Ba2PbZr3O9 (space group C2); DFT (LDA); hole effective mass (harmonic mean over directions) 1.380 m0
ordered InZrSe1.5S1.5 (space group Pm); DFT-r2SCAN; volume per atom 25 Å3/atom
ordered In0.375Ga0.5Al0.125As (space group Pm); DFT-r2SCAN; volume per atom 25 Å3/atom
Co2PbF10 (space group C2); PBE+U; volume per atom 15 Å3/atom
C4H4O2 (space group P21), biaxially strained by +3% in the (001) plane; evGW@r2SCAN; computed Eg^dir 8.069 eV
C2H6Zn (space group P21/c); PET-MAD-S 1.6+D3(BJ) (machine-learned potential); volume per atom 9 Å3/atom
Cd4Bi3SbO14 (space group C2/m); DFT-HSE06; computed Eg^dir 0.956 eV
PdCu2Li2 (space group R-3m); DFT (LDA); volume per atom 12 Å3/atom
TaCoIr (space group P63/mmc); r2SCAN+rVV10; formation energy -0.4 eV/atom
BaTi2O5 (space group Pnma), +1.6% axial strain in the [010] direction; PET-MAD-S 1.6 (machine-learned potential); volume per atom 14 Å3/atom [expt.: unstrained BaTi2O5 (C2): volume = 12.70 Å³/atom (293 K, diffraction)]
imiterite (Ag2HgS2) (space group P21/c); DFT-PBEsol; bulk modulus B 67 GPa
C6H2B2Cl2Te4 (space group P-1), under an applied pressure of 2 GPa; DD-RSH-CAM; computed Eg 3.0 eV